Ag2MgGeS4 [I-4]
functional: r2SCAN+rVV10
net magnetic moment: 0.0 μB/atom

BaLa5Ni4B4ON5 [P4/mmm]
functional: r2SCAN+rVV10
net magnetic moment: 0.0 μB/atom

silicon diselenide [P-3m1]
functional: hybrid DFT (HSE06)
calculated band gap: 1.0 eV
expt.: SiSe2 (phase not stated): band gap = 2.4 eV

ZnAl2SnAs4 [I-42m]
functional: hybrid DFT (HSE06)
formation energy: -0.4 eV/atom

CsRbSiTe3 [C2/m]
functional: r2SCAN+rVV10
formation energy: -0.8 eV/atom

Cs2K2MgIn2As4 [Pccm]
functional: G₀W₀@r2SCAN
calculated band gap by G0W0: 1.79 eV

Si2AsH4 [R-3]
functional: DFT (r2SCAN)
volume: 18 Å³/atom

germanium monosulfide [R-3m]
functional: r2SCAN+D4
volume: 21 Å³/atom
expt.: GeS (Pnma): volume = 20.54 Å³/atom (diffraction)

Ba2TcO5 [Pnma]
functional: DFT (r2SCAN)
shear modulus: 41 GPa
Young's modulus: 106 GPa

CaAcMgPI4 [P3m1]
functional: DFT (r2SCAN)
density: 4.55 g/cm³
cohesive energy: 3.53 eV/atom

SrLa3Al4O12 [R-3m]
functional: DFT (r2SCAN)
shear modulus: 115 GPa
Young's modulus: 290 GPa

TiZnAl17As19 [P1]
functional: hybrid DFT (HSE06)
calculated band gap: 1.9 eV